C3H6N10O3 [P1]; rVV10; cell volume per atom: 9 Å³/atom; vs lab value: volume 9.53 Å³/atom (296 K, diffraction)